DFT results

| Formula | Symmetry | System | Method | Remark | Result | lab value |
|---|---|---|---|---|---|---|
| kappa-phase W₄Hf₉S | - | - | r²SCAN | - | volume 19.9 Å³/atom | - |
| WLuO₄ | P1̄, No. 2 | temperature: 300 | r2SCAN+U | - | lattice thermal conductivity in its best direction at 300 K by the Boltzmann equation in r2SCAN+U 5.26 W/(m K); mean lattice thermal conductivity with one isotope of each element at 300 K by the Boltzmann equation in r2SCAN+U 4.90 W/(m K); share of the heat-carrying phonons' scattering that is by four-phonon collisions at 300 K by the Boltzmann equation in r2SCAN+U 4.4 %; free path beyond which half of the heat is carried at 300 K by the Boltzmann equation in r2SCAN+U 16.8 nm; lattice thermal conductivity along a at 300 K by the Boltzmann equation in r2SCAN+U 4.85 W/(m K); lattice thermal conductivity along b at 300 K by the Boltzmann equation in r2SCAN+U 4.87 W/(m K) | - |
| InCuSeS | I2₁2₁2₁, No. 24 | - | HSE | - | lattice thermal conductivity in its best direction at 300 K by the Boltzmann equation in HSE06 5.86 W/(m K); rise in the lattice thermal conductivity in HSE06 at 300 K with one isotope of each element 0.44 % | - |
| WAg₂Se₄ | I4̄2m, No. 121 | - | vdW-DF-cx | - | density 6.56 g/cm³; energy above competing phases 135 meV/atom | - |
| Lu₄Ba₃O₉ | R3, No. 146 | - | HSE | - | volume 16.2 Å³/atom | volume = 16.24 Å³/atom (diffraction) |
| TiMgDy₂O₆ | P2₁/c, No. 14 | temperature: 300 | HSE | - | lattice thermal conductivity in its best direction at 300 K by the Boltzmann equation in HSE06 5.03 W/(m K); mean lattice thermal conductivity with one isotope of each element at 300 K by the Boltzmann equation in HSE06 4.77 W/(m K); share of the heat-carrying phonons' scattering that is by four-phonon collisions at 300 K by the Boltzmann equation in HSE06 10.7 %; free path beyond which half of the heat is carried at 300 K by the Boltzmann equation in HSE06 59.1 nm; lattice thermal conductivity along a at 300 K by the Boltzmann equation in HSE06 5.01 W/(m K); lattice thermal conductivity along b at 300 K by the Boltzmann equation in HSE06 4.70 W/(m K) | - |
| RbTl₃Te₂O₆ | P321, No. 150 | - | r2SCAN with the gap of HSE06, with independent particles | - | film's extinction coefficient k at 532 nm 0.00; film's refractive index n at 532 nm 2.14 | - |
| Cu6TaNbTe8 | P-4m2 | (001) surface | r2SCAN+rVV10 | - | surface energy 0.55 J/m2 | - |
| Mg3BiSb | P3m1 | - | HSE | - | calculated band gap 0.39 eV | - |
| ZrTe₄ | P4/mcc, No. 124 | - | Boltzmann equation in r2SCAN | - | share of the lattice thermal conductivity that is tunnelling between modes at 300 K by the Boltzmann equation in r2SCAN 2.01 %; mean width of the phonons, as a share of their frequency, at 300 K by the Boltzmann equation in r2SCAN 1.43 % | - |
| D03 GaFe₃ | Fm3̄m, No. 225 | - | OFR2 | - | net magnetic moment 1.60 μB/atom | - |
| AlHf₄C₂ | P6₃/mmc, No. 194 | - | r2SCAN, from the optical spectrum | - | plasma energy of the free electrons 3.36 eV | - |
| In₃Te | R3̄m, No. 166 | - | r2SCAN+rVV10 | - | ratio of the second-greatest to the greatest of the three principal plasma energies 0.96; share of sunlight that a flat surface absorbs 29 %; transmittance of daylight through a film 10 nm thick 16 %; plasmonic quality −ε1/ε2 at 633 nm 0.56; reflectance at 633 nm 70 %; contrast of the reflectance between polarisations at 633 nm 4 points | - |
| AlGaO₃ | R3̄, No. 148 | temperature: 300, mass of: Ga, mass: 50.9 | Boltzmann equation in the hybrid HSE06, with Ga's mass set to 50.9 | - | mean lattice thermal conductivity at 300 K by the Boltzmann equation in HSE06, with one element's mass changed 17.79 W/(m K); lattice thermal conductivity in its best direction at 300 K by the Boltzmann equation in HSE06, with one element's mass changed 19.32 W/(m K); lattice thermal conductivity in its worst direction at 300 K by the Boltzmann equation in HSE06, with one element's mass changed 17.03 W/(m K); ratio of the best direction's lattice thermal conductivity to the worst's at 300 K by the Boltzmann equation in HSE06, with one element's mass changed 1.13; mean lattice thermal conductivity with one isotope of each element at 300 K by the Boltzmann equation in HSE06, with one element's mass changed 17.90 W/(m K); mean width of the phonons, as a share of their frequency, at 300 K by the Boltzmann equation in HSE06, with one element's mass changed 1.21 % | - |
| RbPbIO6 | P312 | - | r2SCAN with independent particles and HSE06's gap, at 589 nm | - | birefringence at 589 nm, if that lies below the direct gap 0.117; refractive index at 589 nm, if that lies below the direct gap 1.83 | - |
| inverse Heusler RuMn₂Si | F4̄3m, No. 216 | - | r²SCAN | - | volume 12.2 Å³/atom | - |
| rutile-type zirconium oxide | - | - | HSE | - | volume 12.8 Å³/atom | ZrO2 (P21/c): volume = 11.72 Å³/atom (diffraction) |
| YPb₂SbO₆ | C2/c, No. 15 | - | r²SCAN | - | bulk modulus 118 GPa | - |
| RuBa₂O₅ | I4mm, No. 107 | - | r²SCAN | - | bulk modulus 55 GPa | - |
| TeSe₄I | C2/m, No. 12 | (401̄) facet | r2SCAN+rVV10 | perhaps lowered by a distortion | surface energy 0.24 J/m2 | - |
| Sc₃LiS₄ | Cmmm, No. 65 | - | anisotropic Eliashberg theory in r2SCAN | - | superconducting temperature by anisotropic Eliashberg theory in r2SCAN, with any correction for spin-orbit coupling 1.1 K | - |
| rubidium bisulfide | P2₁/m, No. 11 | - | Boltzmann equation in r2SCAN | - | mean width of the phonons, as a share of their frequency, at 300 K by the Boltzmann equation in r2SCAN 59.20 % | - |
| AgCuInGaTe4 | I-4 | - | HSE06+D3 | - | calculated least direct gap 1.27 eV; calculated band gap with spin-orbit coupling 1.03 eV; density 6.18 g/cm³; energy above competing phases 4 meV/atom | - |
| Zn₅O₁₀As₂ | P1̄, No. 2 | - | r2SCAN+U | - | net magnetic moment 0.00 μB/atom | - |
| AuSb | P6₃/mmc, No. 194 | (202̄1) facet | r2SCAN+rVV10 | - | surface energy 0.60 J/m2 | - |
| Pb₂IClF₂ | P4/nmm, No. 129 | (001) facet | r2SCAN+rVV10 | - | surface energy 0.13 J/m2 | - |
| Mg4Te3Se | Pmm2 | - | r2SCAN+rVV10 | - | density 3.70 g/cm³; energy above competing phases 18 meV/atom; cohesive energy 3.31 eV/atom | - |
| AlInRb₂F₆ | Fm3̄m, No. 225 | (111) facet | r²SCAN | - | ionization energy 4.98 eV | - |
| In₂ZnGeP₄ | I4̄2m, No. 121 | - | HSE | - | complexity factor of the electrons in HSE06 2.1; electron mass in HSE06, in the lightest direction 0.21 mₑ; electron mass in HSE06, in the heaviest direction 0.26 mₑ; least vertical distance from the electrons' band to the next, near its edge, in HSE06 0.45 eV; assured complexity factor of the electrons in HSE06 0.9; assured density-of-states mass of the electrons in HSE06 0.14 mₑ | - |
| Cd₂GeSiP₄ | I4̄, No. 82 | gap: HSE06, wavelength: 589, thickness: 500 | an independent-particle absorption spectrum (r2SCAN, shifted to HSE06's gap) | - | calculated height of the onset of absorption above the band gap 0.27 eV; refractive index at 589 nm 3.58; birefringence at 589 nm 0.065 | - |
| Al₂Nb₃ZrC₂ | P3m1, No. 156 | - | r²SCAN | - | formation energy -0.63 eV/atom | - |
| NaLiZnSe2 | P3m1 | - | r²SCAN | - | shear modulus 22 GPa; Young's modulus 55.2 GPa | - |